formula  space group  system  experiment  method  remark  result
ordered WGe₀.₅Si₁.₅  Cm  -  -  DFT-PBEsol  -  phonon-limited resistivity at 300 K 14 μΩ cm
AlAgO₂  P6₃/mmc  ε_biax = +1.5% in the (11-20) plane  -  GAM  -  lowest optical phonon at the zone centre (negative if imaginary) 53.06 cm⁻¹; mean electronic relative permittivity 5.444; long-wavelength refractive index (mean over directions) 2.333
fluorite-type CrO2  Fm-3m  -  CrO2 (P42/mnm): highest zone-centre phonon 682 cm⁻¹ (polarized Raman spectroscopy)  DFT-HSE06  without LO-TO splitting  highest zone-center phonon frequency 649 cm-1
Al₃LiAs₂Se₂  P-4m2  -  -  DFT-r2SCAN  -  volume 23 Å³/atom
Au₂ZrSr  P4/mmm  -  -  MS0  -  formation energy -0.7 eV/atom
Ca4ZnCdAs4  Cm  -  -  rev-vdW-DF2  -  volume 25 Å³/atom
Fe2Ga2Si  C2/m  -  -  DFT-PBEsol  -  volume 13 Å³/atom
Cs3RbTl2In2Te4  Pm  -  -  DFT-HSE06  -  volume 46 Å³/atom
LaNi2Ga5  Immm  -  -  r²SCAN+rVV10  -  formation energy -0.6 eV/atom
SrBaNaO₆I  F-43m  -  -  MACE-MPA-0 (machine-learned potential)  -  elastic Debye temperature 392.5 K
FeB  Cmcm  ε_biax = +2.4% in the (001) plane  unstrained FeB (Pnma): band gap 0 eV (a metal, no gap)  DFT-HSE06  -  computed band gap 0.0 eV
PbFe₅  P-3m1  -  -  DFT (LDA)  -  net magnetic moment 2.0 μB/atom